Simulation summary

Calculations on rock-salt GeS (Fm-3m) with r2SCAN+rVV10 yield a V/N of 19 Å3/atom. As measured, GeS (Pnma) has a volume of 20.54 Å³/atom (diffraction).

With DFT (PBE), we obtain for orthorhombic titanium niobium germanide TiNbGe4 (#38) a V/N of 17 Å3/atom.

With PBE+D3(BJ), we obtain for triclinic PtSSe (#2) (P-1 order with 62% unlike pairs) a V/N of 19 Å3/atom.

With SevenNet-0 (machine-learned potential), we obtain for bcc elemental antimony a V/N of 27 Å3/atom. Experiment gives Sb (R-3m) a volume of 29.99 Å³/atom (78 K, diffraction).

Calculations on orthorhombic platinum manganese iron oxide PtMnFeO4 (#74) with PBE+U yield a V/N of 12 Å3/atom.

Calculations on tetragonal SiC (carborundum) (#119) (+2% biaxial strain in the (001) plane) with PET-OMAD-S (machine-learned potential) yield a V/N of 11 Å3/atom. Experimentally, unstrained SiC (R3m) has a volume of 10.35 Å³/atom (diffraction).

With Tersoff (force field), we obtain for trigonal ordered Si0.5Ge0.5 (#156) a V/N of 21 Å3/atom.

With PET-OMat-S (machine-learned potential), we obtain for monoclinic indium gallium aluminum nitride In3GaAl2N6 (#8) (-3% uniaxial strain along [100]) a V/N of 13 Å3/atom.

Calculations on CsCl-type caesium bromide (at 2 GPa) with PET-OMAD-S (machine-learned potential) yield a V/N of 34 Å3/atom.

Calculations on monoclinic Ta2NbCN2 (#6) with DFT (PBE) yield a V/N of 12 Å3/atom.

Calculations on α-PbO2-type silicon dioxide with SevenNet-0 (machine-learned potential) yield a V/N of 8 Å3/atom. Experiment gives SiO2 (P3221) a volume of 12.55 Å³/atom (diffraction).

With Stillinger-Weber (force field), we obtain for trigonal Cd5ZnS5Se (#156) (at 0.5 GPa) a V/N of 24 Å3/atom.

With PET-OMAD-S (machine-learned potential), we obtain for In2GaAs3 (I-4m2) a V/N of 26 Å3/atom.

Calculations on rhombohedral CuAlO2 (copper(I) aluminate) (#160) (at 1.5 GPa) with PBE+D3 yield a V/N of 11 Å3/atom. In experiments on CuAlO2 (R-3m) at ambient pressure, the volume is 10.04 Å³/atom (diffraction).

With DFT (PBE), we obtain for cubic intermetallic Sc2PtPd (#225) a V/N of 18 Å3/atom.

Calculations on monoclinic ordered GeS0.5Te0.5 (#6) with DFT (PBE) yield a V/N of 26 Å3/atom.

With DFT (PBE), we obtain for 10H-zinc(II) sulfide (+0.8% biaxial strain in the (0001) plane) a V/N of 20 Å3/atom. As measured, unstrained ZnS (10-layer polytype, P63mc) has a volume of 19.76 Å³/atom (diffraction).

Calculations on In4Sn3Pb (I-42m) with RPBE yield a V/N of 30 Å3/atom.

Calculations on 1T-tin(IV) selenide (+1% uniaxial strain along [11-20]) with DFT-LDA yield a V/N of 25 Å3/atom. When unstrained SnSe2 (P-3m1) is measured, the volume is 25.73 Å³/atom (diffraction).

With PET-MAD-S 1.6 (machine-learned potential), we obtain for orthorhombic Ga3Al3N4As2 (#25) (+2% uniaxial strain along [010]) a V/N of 14 Å3/atom.

Calculations on hexagonal intermetallic LiIr2Tl (#194) with DFT (PBEsol) yield a V/N of 16 Å3/atom.

Calculations on tetragonal magnesium cadmium zinc sulfide Mg2CdZnS4 (#121) (-2.4% biaxial strain in the (001) plane) with DFT-LDA yield a V/N of 22 Å3/atom.

With DFT (PBE), we obtain for FeB-type titanium monosilicide (#62) (-0.75% uniaxial strain along [001]) a V/N of 15 Å3/atom.

With SevenNet-l3i5 (machine-learned potential), we obtain for Ta3WSi2 (C2) a V/N of 16 Å3/atom.